Simulation summary

A neutral Al vacancy in Y2Al2C3 (space group C2/m) (Al-rich) was studied in r2SCAN, where its E_f equals 5.05 eV.
Within r2SCAN+rVV10, CsRb3Cd4Cl12 (space group Pm) is found to have a calculated density of 3.86 g cm⁻³, an energy relative to the most stable decomposition products of 5 meV/atom and a cohesive energy Ec of 3.03 eV atom⁻¹.
NdKCl₄ (space group No. 123) was studied in r2SCAN+rVV10, where its heat of formation equals -2.57 eV atom⁻¹.
SnTi₂N (space group No. 194) was studied in r2SCAN, where its heat of formation equals -1.16 eV atom⁻¹.
BiSn₂Co₃VTaTi (space group No. 8) was studied in HSE06, where its calculated minimum direct energy gap equals 1.49 eV.
Within r2SCAN, Zr₂Mg₂NaN (space group No. 164) is found to have a heat of formation of -0.63 eV atom⁻¹.
Nd2Te3O12 (space group P-3m1) was studied in HSE06 (remark: 4f levels left out), where its calculated minimum direct energy gap equals 4.17 eV.
MoW₂Sc (space group No. 129) was studied in r2SCAN, where its shear modulus μ equals 86 GPa and its Young's modulus equals 216 GPa.
In2Se2S (space group I41/amd) was studied in r2SCAN+rVV10, where its calculated density equals 5.23 g cm⁻³, its energy relative to the most stable decomposition products equals 21 meV/atom and its cohesive energy Ec equals 3.44 eV atom⁻¹.
zinc selenide (ZnSe) (space group No. 55) was studied in r2SCAN+rVV10, where its shear modulus μ equals 27 GPa and its Young's modulus equals 71 GPa. Experiment gives ZnSe (F-43m) a shear modulus of 29.1 GPa. Experiment gives ZnSe (zincblende, F-43m) a Young's modulus of 67 GPa.
low-temperature 4H-strontium manganite was studied in HSE06, where its largest site-resolved magnetic moment equals 2.53 Bohr magnetons, its magnetization equals 0.00 T and its lowest energy among non-FM spin configurations, referenced to FM equals -67 meV per magnetic atom. Experiment gives SrMnO3 (C2221) an ordered moment of 2.27 μB (4-layer polytype, for Mn, neutron powder diffraction).
Within r2SCAN, KUO3 (space group Pm-3m) is found to have a bulk modulus of 145 GPa.
Within r2SCAN, the (331) surface plane of Y₂Po₂O₇ (space group No. 227) is found to have a surface energy per unit area of 0.39 J m-2.
Within r2SCAN, KY2Th6Al14Te2 (space group P-6m2) (remark: with spin-orbit coupling) is found to have an energy relative to the most stable decomposition products of 41 meV/atom.
Within r2SCAN, the (32̄1̄2) surface plane of gruzdevite (Hg₃Cu₆Sb₄S₁₂) (remark: may be polar) is found to have a surface energy per unit area of 0.37 J m-2.
Within r2SCAN, the (0001) surface plane of Fe₃Zr (space group No. 166) is found to have a surface energy per unit area of 2.33 J m-2.
Within r2SCAN, Cr₁₅KS₂₄ (space group No. 3) is found to have a heat of formation of -1.00 eV atom⁻¹.
SnO2 (space group P321) was studied in HSE06, where its calculated bandgap equals 2.89 eV. Experimentally, SnO2 (P42/mnm) has a band gap of 3.5 eV (approximate).
Within r2SCAN, NaLi5Co8Al10 (space group P4mm) is found to have a largest site-resolved magnetic moment of 0.75 Bohr magnetons, a magnetization of 0.00 T, a Fermi-level spin polarization magnitude of 0.00 % and a lowest energy among non-FM spin configurations, referenced to FM of -8 meV per magnetic atom.
The (011̄2) surface plane of AuRb₂ (space group No. 164) was studied in r2SCAN+rVV10, where its vacuum work function equals 2.05 eV.
Pt₅Mg₅CuBiLa₁₂O₃₆ (space group No. 2) was studied in HSE06, where its calculated bandgap equals 1.35 eV.
ScBaN₃ (space group No. 67) was studied in r2SCAN+rVV10, where its largest site-resolved magnetic moment equals 0.24 Bohr magnetons, its magnetization equals 0.00 T and its lowest energy among non-FM spin configurations, referenced to FM equals -65 meV per magnetic atom.
ZrGa₂BaO₆ (space group No. 2) was studied in r2SCAN, where its net spin moment equals 0.00 μB/atom.
Within r2SCAN+rVV10, CuScK₂P₂ (space group No. 115) is found to have a shear modulus μ of 22 GPa and a Young's modulus of 55 GPa.
Within r2SCAN, AlMn₁₀Si₉N₂₀ (space group No. 1) is found to have a bulk modulus of 190 GPa.
Mg₂SrSe₃ (space group No. 164) was studied in r2SCAN+rVV10, where its bulk modulus equals 59 GPa.
orthorhombic yttrium tungstate (space group No. 60) was studied in r2SCAN, where its bulk modulus equals 34 GPa.
Within HSE06, Mg₇CaO₈ (space group No. 69) is found to have a calculated density of 3.55 g cm⁻³ and an energy relative to the most stable decomposition products of 56 meV/atom.
Fe₅Nd₃O₁₂ (space group No. 230) was studied in r2SCAN+U, where its heat of formation equals -2.53 eV atom⁻¹.
Within r2SCAN, hP12-tungsten diboride (space group No. 194) is found to have a heat of formation of -0.33 eV atom⁻¹.
Al₂Cu₃Ca (space group No. 65) was studied in r2SCAN, where its calculated density equals 4.91 g cm⁻³, its energy relative to the most stable decomposition products equals 12 meV/atom, its cohesive energy Ec equals 3.79 eV atom⁻¹ and its density of states at the Fermi level equals 0.37 per eV per atom.
Within r2SCAN, Ba₂₇O₂₈ (space group No. 139) is found to have a bulk modulus of 75 GPa.